DFT results

Within PBE+D3, Ga4Al3P7 (R3m) (+2% biaxial strain in the (0001) plane, other dimensions held) is found to have a calculated smallest direct gap of 1.389 eV.
orthorhombic Sn$_{4}$S$_{3}$Se (Imm2) (-3% uniaxial strain along [100]) was studied in HSE06@PBE (remark: doubtful: the step to a band edge, which was taken from another method's bands, may not hold here), where its calculated smallest direct gap equals 0.674 eV. In experiments on SnS0.75Se0.25 (alloy, orthorhombic, Pnma), the smallest direct gap is 1.2 eV (film, UV-Vis transmission).
tetragonal Ruddlesden-Popper Sr$_{3}$Hf$_{2}$O$_{7}$ (I4/mmm) (at 6 GPa) was studied in hybrid DFT (HSE06), where its calculated smallest direct gap equals 5.508 eV.
trigonal GeC$_{5}$ (P3m1) (+2.4% biaxial strain in the (0001) plane) was studied in hybrid DFT (HSE06), where its calculated smallest direct gap equals 3.668 eV.
Within rSCAN, trigonal HgGe$_{2}$Br$_{6}$ (P$\bar{3}$m1) is found to have a calculated smallest direct gap of 2.066 eV.
trigonal BaZnO$_{2}$ (P3$_{1}$21) (+0.75% biaxial strain in the (0001) plane) was studied in DFT-PBE, where its calculated smallest direct gap equals 2.265 eV.
chalcopyrite AgGaSe2 (I-42d) (on the lattice of NaGaSe2) was studied in DFT (r2SCAN), where its calculated smallest direct gap equals 0.604 eV. In the lab, unstrained AgGaSe2 (I-42d) shows a band gap of 1.8 eV (powder, optical band gap).
tetragonal HfGeO$_{4}$ (P$\bar{4}$m2) (at 4 GPa) was studied in DFT-PBE, where its calculated smallest direct gap equals 1.118 eV.
Within DFT-PBE, In2AlN3 (P3m1) is found to have a calculated smallest direct gap of 0.311 eV.
monoclinic GeSi$_{2}$N$_{4}$ (P2$_{1}$/m) (-3% biaxial strain in the (001) plane) was studied in GFN1-xTB (tight binding), where its calculated smallest direct gap equals 3.985 eV.
LaYSc2O6 (P-3m1) (+2% biaxial strain in the (10-10) plane) was studied in DFT (LDA), where its calculated smallest direct gap equals 3.017 eV.
hexagonal LuGaO$_{3}$ (P6$_{3}$/mmc) (-3.6% uniaxial strain along [1-100]) was studied in DFT-PBE, where its calculated smallest direct gap equals 2.711 eV.
Within hybrid DFT (HSE06), cubic IrSb$_{3}$ (Im$\bar{3}$) (-2.4% uniaxial strain along [111]) is found to have a calculated smallest direct gap of 0.698 eV.
Within PW91, tetragonal ScAlN$_{2}$ (I4$_{1}$/amd) (at 9 GPa) is found to have a calculated smallest direct gap of 1.009 eV.
Within PBE0@PBE, 2H-WTe2 (P63/mmc) (+1.5% biaxial strain in the (0001) plane, other dimensions held) is found to have a calculated smallest direct gap of 2.017 eV.
Within PBE0@PBE, monoclinic Al$_{12}$Sb$_{3}$PAs$_{8}$ (Cm) (+1.5% biaxial strain in the (001) plane, other dimensions held) is found to have a calculated smallest direct gap of 2.586 eV.